Simulation summary

According to HSE06@PBE, the (11-20) surface of wurtzite GaSb in P63mc (8.6 Å film) has a computed E_g^dir of 1.809 eV. In the lab, GaSb (P63mc) shows a band gap of 0.84 eV (nanostructure, monochromated valence EELS onset). At the DFT-PBE level, Y₂GaN₃ in R3 shows a harmonic average of the effective mass of holes over crystal directions of 0.794 m0. According to PBE+D4, the (001) surface of AuGa in Pnma (6.5 Å thick) (remark: doubtful: it includes the strain energy of another functional's geometry) has a specific surface energy of 1.13 J/m^2. At the DFT (LDA) level, GaAl₂PAs₂ in I4̄m2 shows a harmonic average of the effective mass of holes over crystal directions of 0.192 m0.